Simulation summary

DFT (PBE) gives a (010) slab of mercury zinc telluride (Hg2ZnTe3) (space group Imm2, orthorhombic) (20.6 Å thick film) a calculated E_g of 0.28 eV.
PBE+D3(BJ) predicts that Zn2SnGeN4 (space group Pc, monoclinic) has a calculated E_g of 0.95 eV.
DFT-LDA gives a (100) slab of Ca4PSbO (space group I4mm, tetragonal) (6.8 Å thick film) a calculated E_g of 0.00 eV.
r2SCAN meta-GGA predicts that a (11-20) slab of mercury zinc telluride (HgZnTe2) (space group R3m, rhombohedral) (8.9 Å thick film) has a calculated E_g of 1.42 eV.
DFT (PBEsol) gives a (010) slab of Hf2ZrCN2 (space group Imm2, orthorhombic) (4.5 Å thick film) a calculated E_g of 0.00 eV.
DFT (PBEsol) gives a (111) slab of vacancy-ordered double perovskite rubidium hexachlorotitanate(IV) (17.7 Å thick film) a calculated E_g of 2.18 eV.
DFT (PBEsol) gives a (001) film of Ni2GeSi (about 12 Å thick (on the ordered crystal's own axes), with Hf for the outermost Ge) a calculated E_g of 0.00 eV.
DFT (PBE) gives a (100) slab of Ir-Pd compound Ir4Pd (space group C2/m, monoclinic) (4.0 Å thick film) a calculated E_g of 0.00 eV.
DFT (PBE) gives the (010) surface of CoNiSi2 (space group Pmn21) (5.2 Å film) a calculated E_g of 0.00 eV.
HSE06 hybrid DFT gives BaSrSnTiO6 (space group Pmm2) a calculated E_g of 3.99 eV.
DFT-LDA gives tungsten molybdenum selenide (WMoSe4) (space group Cm, monoclinic) a calculated E_g of 0.88 eV. Measurements on Mo0.5W0.5Se2 (monolayer, P63/mmc) find an optical gap of 1.65 eV (monolayer, 12 K, photoluminescence).
PBE+D3(BJ) predicts that a (11-20) slab of AlB2P2Sb (space group P3m1, trigonal) (7.2 Å thick film) has a calculated E_g of 0.34 eV.